Within HSE, MgSnCl6 in R-3, no. 148 is found to have a volume of 24 Å³/atom. Within MACE-MPA-0 (machine-learned potential), CdB2ZrS3O3 in P1 is found to have a volume of 17 Å³/atom. TaVC in P31m, no. 157 was studied in r²SCAN, where its volume equals 12 Å³/atom. In experiments on CuAlS2 (I-42d), the volume is 18.57 Å³/atom (diffraction). Within GGA-PBEsol, CuAlS2 in P63/mmc, no. 194 is found to have a volume of 18 Å³/atom. Measurements on Ca4Sb2O (I4/mmm) find a volume of 25.53 Å³/atom (diffraction). Within PET-OMAD-S (machine-learned potential), anti-K2NiF4-type Ca4Sb2O is found to have a volume of 25 Å³/atom. Zn5Cu4 in I4/mmm, no. 139 (at 16 GPa) was studied in r2SCAN+D3(BJ), where its volume equals 11 Å³/atom. Cd3HgS3Te in Pmm2 was studied in r2SCAN+SOC, where its volume equals 28 Å³/atom. Hf2ZrTiSe8 in P3m1, no. 156 was studied in HSE06+D3(BJ), where its volume equals 23 Å³/atom. Within r²SCAN, B8 AlP is found to have a volume of 16 Å³/atom. In4As3N in Pm-3m, no. 221 was studied in r²SCAN, where its volume equals 21 Å³/atom. Within HSE12, InSb3N2As2 in P3m1, no. 156 (remark: doubtful: it relaxed to a cell whose proportions differ from the given one's by over 8%) is found to have a volume of 28 Å³/atom. Within HSE, Ni6Ga4AlIn in I4/mmm, no. 139 is found to have a volume of 13 Å³/atom. In experiments on NiSn (P63/mmc), the volume is 18.18 Å³/atom (diffraction). NiSn in P63/mmc, no. 194 was studied in MS2, where its volume equals 17 Å³/atom. Within GGA-PBEsol, K4Cu4SeS3 in Imm2, no. 44 ((010) in-plane biaxial strain of +1.2%) is found to have a volume of 22 Å³/atom. Within vdW-DF3-opt2, Ta2V2WMo in P4mm, no. 99 is found to have a volume of 15 Å³/atom. Experimentally, unstrained TiSe (P63/mmc) has a volume of 17.06 Å³/atom (diffraction). NiAs-type TiSe ((11-20) in-plane biaxial strain of -1%) was studied in r²SCAN, where its volume equals 17 Å³/atom. Within r2SCAN+rVV10, ReTiMo2Te8 in Pmm2 is found to have a volume of 26 Å³/atom. Within LDA, MoOBr2I2 in C2/m, no. 12 is found to have a volume of 26 Å³/atom. Within OFR2, Hf2CuH2 in I4/mmm, no. 139 is found to have a volume of 12 Å³/atom. In experiments on As (R-3m), the volume is 21.33 Å³/atom (78 K, diffraction). As in P-3m1, no. 164 was studied in LDA (remark: doubtful: it relaxed to a cell whose proportions differ from the given one's by over 8%), where its volume equals 23 Å³/atom. Nb2WMoC4 in Cm, no. 8 was studied in BLYP, where its volume equals 11 Å³/atom. Within HISS, SrAg4P2 in R-3m, no. 166 is found to have a volume of 20 Å³/atom. Within PET-OMAD-S (machine-learned potential), PdAlSn in F-43m, no. 216 is found to have a volume of 19 Å³/atom. Within LDA, HgP2 in Pna21, no. 33 is found to have a volume of 22 Å³/atom. Within LDA, YCo2Ge2 in I4/mmm, no. 139 is found to have a volume of 15 Å³/atom. CsKLi4AsP in Pmm2, no. 25 was studied in PET-MAD-S 1.6+D3(BJ) (machine-learned potential), where its volume equals 24 Å³/atom. When Rh2CuSn (Fm-3m) is measured, the volume is 14.51 Å³/atom (diffraction). Within GGA-PBEsol, Heusler Rh2CuSn in Fm-3m is found to have a volume of 14 Å³/atom. FrInSe2 in R-3m, no. 166 was studied in MS0, where its volume equals 32 Å³/atom. Within SCAN+rVV10, CsPbO6I in P312, no. 149 (at 20 GPa) is found to have a volume of 14 Å³/atom. In experiments on unstrained ZnTe (P63mc), the volume is 27.59 Å³/atom (diffraction). wurtzite ZnTe in P63mc (+2.4% biaxial strain in the (10-10) plane) was studied in PET-MAD-S 1.6 (machine-learned potential), where its volume equals 29 Å³/atom. Pb3MoO6 in R-3, no. 148 was studied in r2SCAN+rVV10, where its volume equals 16 Å³/atom. Within rVV10, NbWS4 in C2/m, no. 12 is found to have a volume of 19 Å³/atom.